| Crystal | Space group | experiment | Theory | Remark | Result |
|---|---|---|---|---|---|
| Ca1 Ga1 Rh1 Sr1 | R3m | - | HSE06 | doubtful | mean Fermi velocity ⟨v$_{F}$⟩ 5.096 10⁵ m/s |
| Mg1 Ti1 Zr2 | P4/mmm | - | SOGGA | doubtful | mean Fermi velocity ⟨v$_{F}$⟩ 2.627 10⁵ m/s |
| Sc2 Zn1 Zr1 | P4/mmm | - | HSE06 | doubtful | mean Fermi velocity ⟨v$_{F}$⟩ 2.851 10⁵ m/s |
| BaPt3 | R-3m | - | HSE06 | doubtful | mean Fermi velocity ⟨v$_{F}$⟩ 7.038 10⁵ m/s |
| HfZr2Ag | P4/mmm | - | LDA | doubtful | mean Fermi velocity ⟨v$_{F}$⟩ 2.583 10⁵ m/s |
| Sn1 Te3 | P4/mmm | - | WC+SOC | doubtful | mean Fermi velocity ⟨v$_{F}$⟩ 8.703 10⁵ m/s |
| ordered Sn$_{0.5}$Ge$_{0.5}$ | C2/m | - | r2SCAN | doubtful | mean Fermi velocity ⟨v$_{F}$⟩ 9.167 10⁵ m/s |
| Ca1 Pd1 Y2 | P4/mmm | - | LDA | doubtful | mean Fermi velocity ⟨v$_{F}$⟩ 2.975 10⁵ m/s |
| Ca1 Ru1 Y2 | P4/mmm | - | PBEsol | doubtful | mean Fermi velocity ⟨v$_{F}$⟩ 2.596 10⁵ m/s |
| In1 Ir1 Y2 | P4/mmm | - | HSE06 | - | mean Fermi velocity ⟨v$_{F}$⟩ 4.287 10⁵ m/s |
| Mo1 Ni1 Ti2 | P4/mmm | - | LDA | doubtful | mean Fermi velocity ⟨v$_{F}$⟩ 2.788 10⁵ m/s |
| Ni1 Ru1 Sc2 | P4/mmm | - | HSE06 | doubtful | mean Fermi velocity ⟨v$_{F}$⟩ 5.585 10⁵ m/s |
| InAlNSb | P3m1 | - | r²SCAN+D3(BJ) | doubtful | mean Fermi velocity ⟨v$_{F}$⟩ 4.491 10⁵ m/s |
| Al3 Zn1 | P4/mmm | - | LDA (VWN) | doubtful | mean Fermi velocity ⟨v$_{F}$⟩ 10.41 10⁵ m/s |
| Bi1 In1 Mg1 Sn1 | P4mm | - | LDA | doubtful | mean Fermi velocity ⟨v$_{F}$⟩ 8.421 10⁵ m/s |
| Cr3 W1 | Fm-3m | - | HSE06 | doubtful | mean Fermi velocity ⟨v$_{F}$⟩ 3.272 10⁵ m/s |
| TaNb2Al | P4/mmm | - | r²SCAN+SOC | doubtful | mean Fermi velocity ⟨v$_{F}$⟩ 3.322 10⁵ m/s |
| Ga1 Rh1 Sr2 | R3m | - | HSE06 | doubtful | mean Fermi velocity ⟨v$_{F}$⟩ 5.063 10⁵ m/s |
| gamma-ZrH | P42/mmc | - | WC | doubtful | mean Fermi velocity ⟨v$_{F}$⟩ 3.126 10⁵ m/s |
| BaSrRhGe | R3m | - | HSE06 | doubtful | mean Fermi velocity ⟨v$_{F}$⟩ 2.888 10⁵ m/s |
| Mn1 Nb1 Ru1 Ti1 | P4mm | - | PBEsol | doubtful | mean Fermi velocity ⟨v$_{F}$⟩ 4.129 10⁵ m/s |
| Ir1 Mg1 Sc2 | P4/mmm | - | PBEsol | doubtful | mean Fermi velocity ⟨v$_{F}$⟩ 3.885 10⁵ m/s |
| Cu1 Pd2 V1 | P4/mmm | - | r2SCAN | doubtful | mean Fermi velocity ⟨v$_{F}$⟩ 3.426 10⁵ m/s |
| Ba2 Pd1 Sr1 | Immm | - | LDA (VWN) | doubtful | mean Fermi velocity ⟨v$_{F}$⟩ 2.882 10⁵ m/s |
| Cu1 La1 Ni1 Y1 | Amm2 | - | PBEsol | doubtful | mean Fermi velocity ⟨v$_{F}$⟩ 2.998 10⁵ m/s |
| Ho1 In3 | Pm-3m | ordered moment 9 μB (for Ho, ground-state magnetic structure) | r2SCAN | - | mean Fermi velocity ⟨v$_{F}$⟩ 2.578 10⁵ m/s; spin polarisation near the Fermi level -67.09 %; largest local spin magnetic moment μ$_{spin}$ 3.907 Bohr magnetons |
| L12 AgCu$_{3}$ | - | - | MS-B86bl | doubtful | mean Fermi velocity ⟨v$_{F}$⟩ 8.504 10⁵ m/s |
| Fe1 Mo1 V2 | Fm-3m | - | HSE06 | doubtful | mean Fermi velocity ⟨v$_{F}$⟩ 3.034 10⁵ m/s |
| L12 Pt3Ag | Pm-3m | - | optB88-vdW | doubtful | mean Fermi velocity ⟨v$_{F}$⟩ 3.937 10⁵ m/s |
| Mg2 Pt1 Sn1 | P4/mmm | - | PBEsol | - | mean Fermi velocity ⟨v$_{F}$⟩ 7.334 10⁵ m/s; Voigt–Reuss–Hill shear modulus 18.79 GPa; modulus of elasticity (Hill average) 51.83 GPa; C$_{11}$ 100.8 GPa; C$_{12}$ 51.17 GPa; C$_{13}$ 63.94 GPa |
| Ir1 Rh1 | Pmmn | - | rev-vdW-DF2 | doubtful | mean Fermi velocity ⟨v$_{F}$⟩ 4.537 10⁵ m/s |
| Mo3Cr | P4/mmm | - | HSE06 | - | mean Fermi velocity ⟨v$_{F}$⟩ 4.845 10⁵ m/s |